First-principles data

| Formula | Space group | System | experiment | Method | Remark | Result |
|---|---|---|---|---|---|---|
| Li₃V₃NbO₈ | R-3m | - | - | MACE-MPA-0 (machine-learned potential) | not the ground state | cell volume per atom 10.7 Å^3/atom |
| B2 rubidium bromide | - | - | RbBr (Fm-3m): formation enthalpy = -389.2 kJ/mol (298 K) | PBEsol | - | E_form -1.83 eV per atom |
| MgHgZn2S4 | P3m1 | +2.4% biaxial strain in the (0001) plane | - | PBE | - | strain energy Es 7.870 meV per atom; avg. in-plane stress (+ = tension) 2.373 GPa |
| Ba2SrTi3O9 | P4/mmm | - | - | PBE | - | lattice parameter along the a axis 3.992 angstrom; cell length c 11.97 angstrom; volumetric mass density 5.654 g/cm^3; mean nearest-neighbour distance 2.151 angstrom; minimum distance from O to its nearest neighbors 1.945 angstrom; maximum first-shell O–neighbour separation r_max 2.025 angstrom |
| fluorite-type LuH2 | Fm-3m | - | - | r2SCAN | - | electronic density of states near the Fermi level (within about 0.2 eV) 0.181 states/eV per atom; avg. Fermi velocity vF 7.693 10⁵ m/s |
| FeCo3 | Pm-3m | - | - | MACE-MPA-0 (machine-learned potential) | - | total-energy difference E − E_Cmmm -0.62 meV per atom |
| WMoSeSTe2 | P3m1 | -1.6% uniaxial strain along [11-20] | - | rev-vdW-DF2 | - | directionally averaged hole effective mass (harmonic mean) 1.167 m₀; strain energy Es 3.027 meV per atom; uniaxial stress (tension positive) -2.727 GPa |
| AgO | P21/c | - | - | PBE | - | minimum distance from Ag to its nearest neighbors 2.053 angstrom; maximum first-shell Ag–neighbour separation r_max 2.132 angstrom |
| pyrite-type gold diantimonide | - | - | volume = 24.60 Å³/atom (diffraction) | PBEsol | - | cell volume per atom 24.7 Å^3/atom |
| ε-dititanium nitride | P4₂/mnm | +1.5% uniaxial strain along [100] | unstrained Ti2N (P42/mnm): volume = 12.37 Å³/atom (diffraction) | LDA | - | cell volume per atom 11.9 Å^3/atom |
| In₃NPAs | P3m1 | +1.5% uniaxial strain along [0001] | - | PBE | - | average Poisson strain -0.401 % |
| Ga₂Al₃N₄As | R3m | - | - | PET-OMAD-S (machine-learned potential) | - | compression modulus 142 GPa |
| Hf2ZrTiN4 | P2/m | - | - | PBEsol | - | E_form -1.93 eV per atom |
| ordered In₀.₅Ga₀.₅Te | C2/m | - | - | vdW-DF-cx | - | electronic density of states near the Fermi level (within about 0.2 eV) 0.447 states/eV per atom |
| ZrSnO₄ | C2 | - | - | PBEsol | - | electron effective mass m* 0.78 m₀ |
| Fe₂CoNi | Cm | at 5 GPa | - | PBE | - | lattice parameter along the a axis 8.317 angstrom; cell length b 2.484 angstrom; cell length c 4.343 angstrom; volumetric mass density 8.607 g/cm^3; mean nearest-neighbour distance 2.462 angstrom; minimum distance from Ni to its nearest neighbors 2.475 angstrom |
| KSbS₂ | R-3m | - | KSbS2 (C2/c): band gap = 1.67 eV (polycrystal, 300 K, database entry flagged as not calculated) | HSE06@PBE | - | calculated Eg 1.56 eV |
| Mo₃ReS₇Te | P3m1 | - | - | LDA | - | electronic density of states near the Fermi level (within about 0.4 eV) 0.192 states/eV per atom |
| ZrGe2SiO8 | Pmmm | - | - | PBE | - | volumetric mass density 5.301 g/cm^3; mean nearest-neighbour distance 1.885 angstrom; lattice parameter along the a axis 2.945 angstrom; cell length b 6.394 angstrom; cell length c 6.531 angstrom; average Zr-site bond length (6 nearest neighbors) 2.055 angstrom |
| tantala | Cmmm | started as Cmmm | Ta2O5 (phase not stated): static permittivity = 25 (bulk material) | LDA | doubtful | ε(0) 104.6 |
| Sn2SbPCl2 | - | sheet | - | PBEsol | - | calculated minimum direct band gap 0.789 eV |
| PbSi₅N₈ | Pm | - | - | GFN1-xTB (tight binding) | - | lowest optical-branch frequency at the BZ center (negative for an imaginary mode) 70.24 cm⁻¹ |
| Ga₂PN | P-4m2 | at 2 GPa | - | PBE | - | lowest optical-branch frequency at the BZ center (negative for an imaginary mode) 126.8 cm⁻¹ |
| HfVO₄ | P2₁ | - | - | r2SCAN | doubtful: it includes the strain energy of another functional's geometry | E_form -3.22 eV per atom |